Crystal; Symmetry; Case; Theory; Remark; Result; expt.
Hf2 N2 Se1; P-3m1, trigonal; -; PBEsol; without LO-TO splitting; maximum zone-center phonon frequency (no LO-TO splitting) 607 cm⁻¹; -
thallium scandium fluoride TlScF6; R-3, rhombohedral; -; r²SCAN; -; "theoretical density 4.927 g/cm³; ⟨dNN⟩ 2.036 angstrom; ⟨d⟩ from the Sc site to its 6 NNs 2.018 angstrom"; -
calcium zirconium tin nitride Ca2ZrSnN4; P2/m, monoclinic; at 6 GPa; GLLB-SC; -; calculated minimum direct band gap 2.899 eV; -
Mg3 Se5 Te1 Zn3; P3m1, trigonal; -; PBEsol0+SOC; -; calculated minimum direct band gap 2.052 eV; -
ordered SbSeBr0.25Cl0.75; P3m1, trigonal; -2.4% uniaxial strain along [1-100]; r2SCAN+D3(BJ); -; cell volume per atom 28.5 Å³ per atom; -
Ag2NiAl3; P4/mmm; -; HSE06; -; calculated energy band gap 0.00 eV; -
Li2TlPO4; I-42m; -1% uniaxial strain along [100]; HSE06+BSE; -; "EB of the lowest-lying direct exciton 0.574 eV; lowest dipole-allowed exciton energy 3.917 eV; 589 nm refractive index with excitonic contributions included 2.133"; -
strontium calcium tin oxide SrCa2SnO; P4/mmm, tetragonal; -; MACE-MPA-0 (machine-learned potential); doubtful: the cell and its end members may not have kept one structure; enthalpy of mixing ΔH_mix from the Pm-3m end members Ca3SnO and Sr3SnO 19.74 meV atom⁻¹; -
In4P3As; P-43m; -; HSE06; -; calculated minimum direct band gap 1.153 eV; -
Ag4Pt2GaSi; P-6m2; -; r²SCAN; -; heat of formation -0.17 eV/atom; -
lanthanum selenide LaSe2; Immm, orthorhombic; +2.25% biaxial strain in the (010) plane, other dimensions held; HSE06; -; "calculated minimum direct band gap 2.109 eV; energy relative to the unstrained structure 9.090 meV atom⁻¹; average in-plane stress (σxx + σyy)/2 (tensile > 0) 2.078 GPa"; -
ordered AgGaS1.5Te0.5; C2, monoclinic; -3% biaxial strain in the (001) plane; r²SCAN; -; calculated energy band gap 1.53 eV; -
HfO2; P42/nmc; +2% uniaxial strain along [110]; TASK; -; calculated energy band gap 5.81 eV; unstrained HfO2 (P21/c): band gap 5.9 eV
hafnium tin platinum sulfide HfSn2PtS8; C2/m, monoclinic; -1.5% biaxial strain in the (100) plane; PET-OMAD-S (machine-learned potential); -; cell volume per atom 21.6 Å³ per atom; -
strontium tin telluride Sr4SnTe5; R-3m, rhombohedral; -; PBEsol; -; "hole effective mass (harmonic mean over directions) 0.638 m_0; shear modulus (VRH average) 22.05 GPa; VRH-averaged elastic modulus E 55.29 GPa; stiffness matrix element C11 64.65 GPa; stiffness matrix element C12 18.42 GPa"; -
B1 N1 Zr3; R-3, rhombohedral; -; SevenNet-l3i5 (machine-learned potential); -; "stiffness matrix element C44 66.55 GPa; Voigt-Reuss-Hill Poisson ratio ν_VRH 0.354; polycrystalline longitudinal sound velocity 6.236 km s⁻¹; vt (polycrystal) 2.965 km s⁻¹; elastic-constant Debye temperature TD 393.4 K"; -
francium calcium zinc iodide Fr2CaZnI6; P-3m1, trigonal; -; HLE16; -; "mean clamped-ion dielectric constant 2.959; long-wavelength index of refraction (isotropic average) 1.720; linear birefringence (e-ray index minus o-ray index) 0.039"; -
strontium tin oxide SrSnO3; Cmcm, orthorhombic; +0.8% uniaxial strain along [100]; r²SCAN; -; ε(0) 12.0; unstrained SrSnO3 (Pnma): static permittivity 12 (ceramic)
Pt-Cu compound Pt3Cu2; R-3m, rhombohedral; at 12 GPa; r²SCAN; -; dilatation ΔV/V -4.579 %; -
MgZn2Sb2; C2/m; -; r²SCAN; -; DOS within ~0.4 eV of EF 0.129 states/eV per atom; -
Ti2Ge; I4/mmm; -; PBEsol; -; "product of resistivity and electron mean free path along the c direction 13.79 10⁻¹⁶ Ω m²; E − E(P-62m) 27.41 meV atom⁻¹"; -
tin germanide SnGe5; Imm2, orthorhombic; -; GFN1-xTB (tight binding); -; cell volume per atom 25.4 Å³ per atom; -
Cs2 F5 Mo1 O1; I4mm, tetragonal; -2.4% biaxial strain in the (001) plane; PBEsol; -; "largest on-site spin moment 0.505 μ_B; energy relative to the unstrained structure 1.785 meV atom⁻¹; average in-plane stress (σxx + σyy)/2 (tensile > 0) -0.583 GPa"; -
H1 I2 Rb1; C2/c, monoclinic; -; LDA; -; cell volume per atom 37.1 Å³ per atom; -